First-principles data

r²SCAN predicts that TaLu$_{3}$O$_{7}$ [P$\bar{1}$, #2] has a bulk modulus of 173 GPa.
GW (G₀W₀@r²SCAN) predicts that Ti15Sn4WO40 [P1] (start: r²SCAN) has a computed band gap of 1.16 eV.
HSEsol predicts that CuPb$_{3}$K$_{5}$I$_{12}$ [Pm, #6] has a computed band gap of 3.58 eV.
r²SCAN gives Mn$_{4}$Y$_{3}$CaSrNaK$_{2}$O$_{16}$ [P$\bar{1}$, #2] a density of 4.72 g/cm³ and a cohesive energy of 5.46 eV/atom.
HSE06+D3 gives K$_{3}$SbTe$_{3}$ [R3m, #160] a volume of 35.7 Å³/atom. When K3SbTe3 (P213) is measured, the volume is 40.09 Å³/atom (diffraction).
r²SCAN+rVV10 predicts that Al$_{2}$In$_{4}$S$_{9}$ [P2$_{1}$, #4] has an energy of formation of -0.92 eV/atom.
HSE06 predicts that ordered AgAlTe$_{1.5}$Se$_{0.5}$ [C2, #5] has a computed least direct gap of 2.07 eV and a computed band gap with spin-orbit coupling of 1.91 eV.
r²SCAN gives Au$_{2}$TaTi$_{2}$B$_{4}$ [P$\bar{3}$m1, #164] an energy of formation of -0.74 eV/atom.